First-principles data

Sn$_3$Np (#123), ε$_{biax}$ = +1.5% in the (100) plane by DFT-HSE06 => mean density of states in a window of roughly ±0.4 eV centred on E$_F$ 0.431 states/eV per atom, largest local spin magnetic moment μ$_{spin}$ 3.830 Bohr magnetons [observed: unstrained Sn3Np (AuCu3 type, Pm-3m): ordered moment = 0.29 μB (for Np, from Mössbauer effect, not neutrons)]
Y2Ga2Ge2N (I4/mmm), at 2.5 GPa by DFT-r2SCAN => mean density of states in a window of roughly ±0.2 eV centred on E$_F$ 0.326 states/eV per atom
Pt$_3$RuNb$_2$Si$_4$ (#115), at 15 GPa by DFT-PBEsol => mean density of states in a window of roughly ±0.2 eV centred on E$_F$ 0.507 states/eV per atom
Au$_5$Pd$_3$Nb (#44) by DFT-r2SCAN => V/N 16.6 Å³ per atom
GaCe (#63) by DFT (LDA) => mean density of states in a window of roughly ±0.2 eV centred on E$_F$ 3.731 states/eV per atom, average electron speed at the Fermi level 0.771 10⁵ m/s, spin polarisation near the Fermi level 56.76 %, largest local spin magnetic moment μ$_{spin}$ 0.543 Bohr magnetons
BiGaIn$_6$ (#123) by DFT-PBEsol => frequency of the lowest Γ-point optical mode (negative values denote imaginary frequencies) 23.41 cm⁻¹
InLaGeN$_2$O$_2$ (#156) by RPA@r2SCAN => ΔH$_f$ -1.04 eV atom⁻¹
ordered GaP$_{0.875}$Sb$_{0.125}$ (#121), ε$_{biax}$ = +0.8% in the (001) plane by DFT-HSE06 => calculated minimum direct band gap 1.900 eV
Pt2Cu3 (I4/mmm) by mBEEF => mean density of states in a window of roughly ±0.2 eV centred on E$_F$ 0.527 states/eV per atom
Al$_2$In (#164), ε$_{biax}$ = -3% in the (0001) plane by PET-MAD-S 1.6 (machine-learned potential) => V/N 18.7 Å³ per atom
Al$_4$Pd$_5$Mg (#123), ε$_{biax}$ = -2% in the (100) plane by DFT-PBEsol => mean density of states in a window of roughly ±0.2 eV centred on E$_F$ 0.343 states/eV per atom, avg. in-plane stress (+ = tension) -2.713 GPa
C$_{12}$H$_{12}$Cl$_4$N$_2$Pd (#2) by HISS (remark: doubtful) => hole eff. mass (directional harmonic avg.) 2.487 m0
CoCr$_2$Ge (#123) by DFT-HSE06 => frequency of the lowest Γ-point optical mode (negative values denote imaginary frequencies) 80.48 cm⁻¹
ZnCdTe2 (P-4m2), -3% uniaxial strain along [110] by DFT-r2SCAN => ⟨ε$_⊥$⟩ 1.158 %
ordered In$_{0.25}$Ga$_{0.5}$Al$_{0.25}$Sb (#82) by MACE-MPA-0 (machine-learned potential) => elastic tensor component C$_{44}$ 32.62 GPa, Poisson's ratio (Voigt–Reuss–Hill average) 0.291, empirically estimated Vickers hardness 3.526 GPa, longitudinal wave speed c$_L$ in a polycrystal 3.940 km s⁻¹, polycrystalline transverse sound velocity 2.140 km s⁻¹, Θ$_D$ (elastic) 225.6 K
CaMnF6 (Fm-3m) by SevenNet-0 (machine-learned potential) => V/N 17.4 Å³ per atom
Lu2C (P-3m1) by MS2 (remark: doubtful: it includes the strain energy of another functional's geometry) => ΔH$_f$ -0.34 eV atom⁻¹
CaScS2 (R-3m) by DFT-PBEsol => incompressibility 84 GPa
ordered Mg$_{0.25}$Hg$_{0.75}$S$_{0.625}$Se$_{0.375}$ (#156), ε$_{biax}$ = -2.4% in the (11$\bar{2}$0) plane by DFT-r2SCAN => E$_{strain}$ 6.303 meV/atom, avg. in-plane stress (+ = tension) -1.535 GPa
YGdP$_2$ (#166), ε$_{biax}$ = +2.4% in the (0001) plane by PET-OMat-S (machine-learned potential) => V/N 23.9 Å³ per atom
Ti$_7$Te (#225), at 3 GPa by LDA (VWN) => mean density of states in a window of roughly ±0.2 eV centred on E$_F$ 1.375 states/eV per atom
Hf2CrMn (Fm-3m) by PBEsol+DMFT => largest lasting magnetic moment of any d shell in the paramagnetic regime 2.119 Bohr magnetons, max. d-shell μ$_{inst}$ 2.739 Bohr magnetons
CaAt$_2$ (#164), ε$_{biax}$ = +2% in the (0001) plane by LDA (VWN) => calculated minimum direct band gap 2.624 eV
ordered Ga$_{0.6}$Al$_{0.4}$P$_{0.8}$Sb$_{0.2}$ (#8) by DFT-r2SCAN => electron band mass 0.37 m0
ScNiO3 (R-3c) by DFT-PBEsol (remark: doubtful) => V/N 9.5 Å³ per atom
RuLaBa$_2$O$_6$ (#148), +1.6% axial strain in the [1$\bar{1}$00] direction by r2SCAN0 => largest local spin magnetic moment μ$_{spin}$ 2.271 Bohr magnetons [observed: unstrained RuLaBa2O6 (P-1): ordered moment = 1.96 μB (powder, for Ru, neutron diffraction)]
Bi$_2$SO$_5$ (#1) by mBJ => electron band mass 1.11 m0
C16H8S3 (P212121) by DFT (LDA) => hole eff. mass (directional harmonic avg.) 3.529 m0
ordered Rb$_{0.5}$K$_{0.5}$C (#59) by DFT-HSE06 => unit cell dimension a 4.725 Å, lattice parameter b 5.722 Å, c-axis lattice parameter 7.831 Å, density 2.331 g/cm^3, average distance from each atom to its closest neighbor 2.157 Å
CuAgCo$_4$ (#38) by HISS => calculated bandgap energy 0.00 eV
Al$_8$Cu$_3$CoRu$_4$ (#38) by DFT-r2SCAN => mean density of states in a window of roughly ±0.4 eV centred on E$_F$ 0.368 states/eV per atom
Pd$_5$Co$_3$ (#123) by DFT-r2SCAN => frequency of the lowest Γ-point optical mode (negative values denote imaginary frequencies) 61.21 cm⁻¹